According to PBE0@PBE, ordered InSe₀.₇₅S₀.₂₅ (P3m1, no. 156) has a calculated bandgap energy of 1.69 eV.

According to SCAN, Sr₂GaTaO₆ (C2/m, no. 12) (cell parameters taken from Sr₂InTaO₆) has a calculated bandgap energy of 3.86 eV.

At the DFT-PBE level, ordered PbTe₀.₅S₀.₅ (P4/mmm, no. 123) (strained +3.6% in shear between [110] and [001]) (remark: doubtful: the gap is so narrow that the bands may be crossed or inverted) shows a calculated bandgap energy of 0.09 eV.

According to PBE0, WS3 (Pm-3m) (-2.4% biaxial strain in the (111) plane) has a calculated bandgap energy of 0.00 eV.

According to rev-vdW-DF2, NbW2MoTe8 (Pmm2) has a calculated bandgap energy of 0.00 eV.

At the HSE06@PBE level, SnGe2SiO8 (P3) shows a calculated bandgap energy of 4.77 eV.

According to DFT-PBEsol, Si₂C₃ (Imma, no. 74) (under 3 GPa) has a calculated bandgap energy of 0.00 eV.

According to DFT-PBE, CoNiSi₄ (C2/m, no. 12) (uniaxial ε_[001] = +3%, ε⊥ = 0) has a calculated bandgap energy of 0.00 eV.

At the GW (G0W0 from PBE) level, LiOH (P4/nmm, no. 129) shows a calculated bandgap energy of 7.49 eV.

According to GLLB-SC, YAgO₂ (P6₃/mmc, no. 194) (+2.4% biaxial strain parallel to (0001)) has a calculated bandgap energy of 4.36 eV.

At the DFT-PBE level, CaRuO₂Se (P4/mmm, no. 123) shows a calculated bandgap energy of 0.00 eV.

According to SCAN, a sheet of HfZrS4 has a calculated bandgap energy of 1.53 eV.

At the DFT-PBE level, TaNi3GeSi3 (Pm) shows a calculated bandgap energy of 0.00 eV.

At the DFT-PBE level, PbGeO₄ (Cmmm, no. 65) shows a calculated bandgap energy of 0.00 eV.

According to DFT-HSE06, 1T-HfSe2 (P-3m1) has a calculated bandgap energy of 0.90 eV. In the lab, HfSe2 (P-3m1) shows a band gap of 1.1 eV.

According to DFT (LDA), Zn₃S₂Se (I-4m2, no. 119) (-1% biaxial strain parallel to (001)) has a calculated bandgap energy of 1.68 eV.

At the PBE0@PBE level, CO2 (P3221) (at 4 GPa) shows a calculated bandgap energy of 9.42 eV.

At the PBE+SOC level, an atomically thin sheet of Hf₃S₅Te (remark: doubtful: the gap is so narrow that the bands may be crossed or inverted) shows a calculated bandgap energy of 0.14 eV.

According to HSE03, stannite-type Cu₂ZnSnSe₄ (-2.4% biaxial strain parallel to (110)) has a calculated bandgap energy of 0.33 eV. Measurements on unstrained Cu2ZnSnSe4 (I-4) find a band gap of 1.0 eV (direct).

According to DFT-r2SCAN, ordered Ga₀.₂₅Al₀.₇₅N (P3m1, no. 156) has a calculated bandgap energy of 3.71 eV. In experiments on Ga0.25Al0.75N (alloy, wurtzite, P63mc), the band gap is 5.25 eV (film, 300 K, deep-UV photoluminescence).

According to PBEsol+D3, GaBP₂ (R3m, no. 160) (-4.5% biaxial strain parallel to (0001)) has a calculated bandgap energy of 0.00 eV.

At the GW (G0W0 from PBE) level, ordered In₀.₅Ga₀.₅AlO₃ (R3, no. 146) shows a calculated bandgap energy of 5.25 eV.

At the HSE06@PBE level, Hf₃S₄Se₂ (Cm, no. 8) shows a calculated bandgap energy of 1.47 eV.

At the DFT-PBEsol level, ordered Al₀.₇₅In₀.₂₅N (I4/mmm, no. 139) (+2.4% [001] uniaxial strain) shows a calculated bandgap energy of 1.94 eV.